GeSc2Te4 (I-4m2) by r2SCAN → calculated widest DOS gap near the Fermi level EF 0.508 eV, calculated electronic gap between occupied and empty levels 0.508 eV
thorium oxide selenide (ThOSe) (No. 129), As incorporated on the Se sublattice, 1 of 8 replaced by PBE0 (remark: doubtful) → calculated widest DOS gap near the Fermi level EF 1.127 eV; vs measured: undoped ThOSe (P4/nmm): band gap 1.65 eV (single crystal, single-crystal optical absorption)
WMoSSe3 (Cm) by PBE → calculated widest DOS gap near the Fermi level EF 0.830 eV, calculated electronic gap between occupied and empty levels 0.830 eV
BaSr2Ti3O9 (No. 65) by PBE+U → calculated widest DOS gap near the Fermi level EF 2.123 eV, calculated electronic gap between occupied and empty levels 2.123 eV
SnGeO4 (No. 65), Hf incorporated on the Ge sublattice, 1 of 4 replaced by HSE06@PBE → calculated widest DOS gap near the Fermi level EF 3.100 eV, calculated electronic gap between occupied and empty levels 3.100 eV
CuAu-ordered Ga2PAs by r2SCAN+D3(BJ) → calculated widest DOS gap near the Fermi level EF 1.596 eV, calculated electronic gap between occupied and empty levels 1.596 eV; vs measured: Ga2PAs (alloy, F-43m): band gap 2.0 eV (300 K)
hafnium zirconate (HfZrO4) (No. 88), neutral interstitial Li, simulation box of 24 atoms by PBEsol → calculated widest DOS gap near the Fermi level EF 3.432 eV, calculated electronic gap between occupied and empty levels 0.195 eV
gallium monophosphide (GaP) (No. 156) by PBE+D3(BJ) → calculated widest DOS gap near the Fermi level EF 1.317 eV, calculated electronic gap between occupied and empty levels 1.317 eV; vs measured: GaP (phase not stated): band gap 2.25 eV (298 K, from conductivity slope or optical absorption edge, not stated which)
rock-salt lead sulphide by rSCAN → calculated widest DOS gap near the Fermi level EF 0.686 eV, calculated electronic gap between occupied and empty levels 0.686 eV; vs measured: band gap 0.41 eV (bulk)
MgZnO2 (No. 156) by PBE → calculated widest DOS gap near the Fermi level EF 1.718 eV, calculated electronic gap between occupied and empty levels 1.718 eV; vs measured: Mg0.5Zn0.5O (alloy): band gap 4.5 eV (film)
15R-carborundum (No. 160) by GFN1-xTB (tight binding) → calculated widest DOS gap near the Fermi level EF 2.300 eV, calculated electronic gap between occupied and empty levels 2.300 eV; vs measured: band gap 3.0 eV (15R, indirect)
stishovite (SiO2) (P42/mnm), under +1.5% of biaxial strain in the (001) plane by vdW-DF-cx → calculated widest DOS gap near the Fermi level EF 5.038 eV, calculated electronic gap between occupied and empty levels 5.038 eV; vs measured: unstrained SiO2 (P42/mnm): optical gap 8.75 eV (single crystal, 290 K, optical absorption threshold)
β-trisilicon tetranitride by revPBE → calculated widest DOS gap near the Fermi level EF 4.386 eV, calculated electronic gap between occupied and empty levels 4.386 eV; vs measured: Si3N4 (amorphous): band gap 5.0 eV (stoichiometric)
wurtzite gallium mononitride by LDA → calculated widest DOS gap near the Fermi level EF 2.046 eV, calculated electronic gap between occupied and empty levels 2.046 eV; vs measured: band gap 3.44 eV (2H, direct)
Ga5InN6 (No. 156), neutral N-site vacancy (site 5 of 6), simulation box of 48 atoms by PBE0 → calculated widest DOS gap near the Fermi level EF 1.783 eV, calculated electronic gap between occupied and empty levels 0.221 eV, largest single-site spin moment (m_max) 0.108 μ_B
Na2CuF4 (No. 14), neutral F-site vacancy (3-fold site), simulation box of 28 atoms by PBEsol → calculated widest DOS gap near the Fermi level EF 1.839 eV, calculated electronic gap between occupied and empty levels 0.000 eV